DFT results

Compound	Space group	System	expt.	Functional	Remark	Result
cubic AlAuHf	F-43m, #216	-	-	OFR2	-	average volume per atom 19.9 Å3/atom
orthorhombic ordered Hf0.5Ti0.5Zn2	Pmmm, #47	-	-	HSE03	-	average volume per atom 16.2 Å3/atom
orthorhombic ordered BaMg0.5Cd1.5Ge2	C222, #21	-	-	PET-OMAD-S (machine-learned potential)	-	lowest zone-center optical phonon frequency (negative if imaginary) 34.92 1/cm
γ-Ge3N4	Fd-3m	+2% uniaxial strain along [001]	-	PET-OMAD-S (machine-learned potential)	-	average volume per atom 10.0 Å3/atom
tetragonal B3N2P	I-4m2, #119	-	-	GAM	doubtful	orientationally averaged effective hole mass (harmonic average) 0.278 m_0
tetragonal HfY3Zn4	P4/mmm, #123	-	-	r²SCAN	-	mass density 6.910 g/cm3; mean nearest-neighbor separation 2.986 angstrom; length of lattice vector a 3.474 angstrom; lattice parameter c 14.07 angstrom; average Y-site bond length (8 nearest neighbors) 3.078 angstrom
triclinic F5N2P	P1, #1	-	-	SevenNet-l3i5+D3(BJ) (machine-learned potential)	doubtful: it relaxed to a cell whose proportions differ from the given one's by over 8%	polycrystalline shear modulus in the Voigt-Reuss-Hill approximation 2.29 GPa; modulus of elasticity (Hill average) 6.07 GPa; νH 0.323
rhombohedral H2HfTe	R3m, #160	-	-	HISS	-	bulk elastic modulus 100 GPa
monoclinic Se2SnSr	Cm, #8	-	-	PET-OMAD-S (machine-learned potential)	without LO-TO splitting	highest Γ-point phonon frequency 160 1/cm
hexagonal CHfSbTa	P-6m2, #187	-	-	PET-OMat-S (machine-learned potential)	-	C44 96.79 GPa; νH 0.295; polycrystalline longitudinal elastic wave velocity vl 4.573 km s⁻¹; aggregate shear-wave velocity VS 2.468 km s⁻¹; Debye temperature (elastic) 321.0 K
hexagonal AlPtTi	P63/mmc, #194	+2.4% axial strain in the [11-20] direction	-	GGA-PBEsol	without LO-TO splitting	highest Γ-point phonon frequency 339 1/cm
orthorhombic GeO2 (germania)	Fddd, #70	-	GeO2 (rutile, P42/mnm): band gap 4.68 eV	r²SCAN	-	calculated band gap 3.18 eV
β-silicon nitride	-	+1% isotropic strain within the (0001) plane	unstrained Si3N4 (P63/m): a = 7.607, c = 2.911 Å; unstrained Si3N4 (β, P63/m): density 3190 kg/m³ (theoretical pore-free density)	r²SCAN	-	length of lattice vector a 7.682 angstrom; lattice parameter c 2.895 angstrom; mass density 3.149 g/cm3; mean nearest-neighbor separation 1.741 angstrom; shortest N–neighbor distance in the first coordination shell 1.741 angstrom; maximum distance from N to its first-shell neighbors 1.747 angstrom
tetragonal Al3MgSr	I-4m2, #119	-	-	HSE12	-	average volume per atom 23.5 Å3/atom
orthorhombic Ge5La	Immm, #71	-	a = 4.029, b = 6.307, c = 9.978 Å (single crystal, single-crystal X-ray diffraction, on the paper's own axes)	r²SCAN	-	length of lattice vector a 3.982 angstrom; b 6.332 angstrom; lattice parameter c 10.08 angstrom; mass density 6.562 g/cm3; mean nearest-neighbor separation 2.687 angstrom; shortest La–neighbor distance in the first coordination shell 3.166 angstrom
rhombohedral BeCd6S7	R3m, #160	-	-	GGA-PBEsol	-	lowest zone-center optical phonon frequency (negative if imaginary) 23.61 1/cm
TlMgInI2Br4	C2	-	-	PET-OMAD-S+D3(BJ) (machine-learned potential)	-	lowest zone-center optical phonon frequency (negative if imaginary) 17.69 1/cm
monoclinic As2BaGeO8	C2/m, #12	-3% isotropic strain within the (001) plane	-	r²SCAN	-	lowest zone-center optical phonon frequency (negative if imaginary) 79.69 1/cm; mean electronic dielectric constant ε∞ 3.144; polarization-averaged long-wavelength refractive index 1.773
tetragonal NiP2Si	P-4m2, #115	-	-	GGA-PBEsol	without LO-TO splitting	highest Γ-point phonon frequency 524 1/cm
monoclinic Al2BiSbTe4	P2/m, #10	-	-	AM05	-	average DOS within approximately ±0.2 eV of the Fermi level 0.483 states/eV per atom
cubic AlCuTiZn	F-43m, #216	-	-	HSE03+SOC	-	average volume per atom 14.3 Å3/atom
orthorhombic MnO (manganese(II) oxide)	Cmc21, #36	-	MnO (Fm-3m): volume 10.96 Å³/atom (diffraction)	r2SCAN+rVV10	-	average volume per atom 12.7 Å3/atom
tetragonal AsBSi2	I-42d, #122	+0.5% isotropic strain within the (100) plane	-	SOGGA	-	lowest zone-center optical phonon frequency (negative if imaginary) 139.7 1/cm
hexagonal GaIn2O6Sc	P-6m2, #187	-	-	r²SCAN	-	average volume per atom 12.2 Å3/atom